Q: What does DFT (PBE) give for TiTa₂NbC₄ (R3m)?
A: The computed electronic band gap is 0.00 eV.

Task: estimate the PET-MAD-S 1.6 (machine-learned potential) result for Ga₃AlN₃P (Cm).
Answer: lowest zone-centre optic mode frequency (negative when imaginary) 109.5 cm⁻¹

Q: What does DFT (PBE) give for a TiSiC₂(112̄0) slab (P6₃mc) (thickness t = 6.3 Å)?
A: The E_vac − E_CBM is 3.29 eV.

Q: What does MACE-MPA-0 (machine-learned potential) give for fcc calcium (Fm3̄m)?
A: The atomic volume is 42.6 A^3/atom.
Measurements on Ca (Fm-3m) find a volume of 43.93 Å³/atom (298 K, diffraction).

Q: What does PET-OMat-S (machine-learned potential) give for iron palladium (R3̄m)?
A: The lowest zone-centre optic mode frequency (negative when imaginary) is 109.3 cm⁻¹.

Q: What does DFT (PBE) give for Al at the Si position (Al_Si) (site 2 of 2) in ordered MgSn₀.₂₅Si₀.₇₅N₂ (C2) (on 1 of 6 sublattice sites)?
A: The substitution energy is 1.82 eV.

Task: estimate the DFT (PBEsol) result for an ordered CdS₀.₅Se₀.₅(100) slab (P4/nmm) (thickness t = 8.0 Å).
Answer: ionisation energy 5.32 eV

Task: estimate the rSCAN result for a fluorite-type platinum dialuminide(110) slab (thickness t = 12.6 Å).
Answer: work function 4.63 eV